Simulation summary

Compound & Symmetry & System & Functional & Remark & Magnetic moment [μB/atom] & expt. \\
\hline
Hf2MnSe3S3 & Cm & - & HISS & - & 0.3 & - \\
CdI2-type ferrous bromide & P$\bar{3}$m1, trigonal & FM configuration & DFT (LDA) & - & 1.3 & FeBr2 (P-3m1): saturation moment per atom = 1.416 μB (in a saturating field, 4.2 K, magnetization above the metamagnetic transition at 3.15 T) \\
MoAlF$_6$ & Fm$\bar{3}$m, cubic & - & rMGGAC & - & 0.4 & - \\
YCo$_2$Sb$_2$ & I4/mmm, tetragonal & - & DFT (LDA) & - & 0.3 & - \\
BaSrCo$_2$O$_6$ & P4/mmm, tetragonal & P4/m starting geometry & DFT-PBEsol & - & 0.5 & - \\
C12H10CuN12 & P-1 & -1.5% biaxial strain in the (001) plane & HSE06+D3(BJ) & - & 0.0 & - \\
CrPt2In & P4/mmm & +2.4% biaxial strain in the (001) plane, other dimensions held & WC & - & 0.0 & - \\
MgCdMn4S2Se4 & P1 & - & DFT-HSE06 & not the ground state & 1.7 & - \\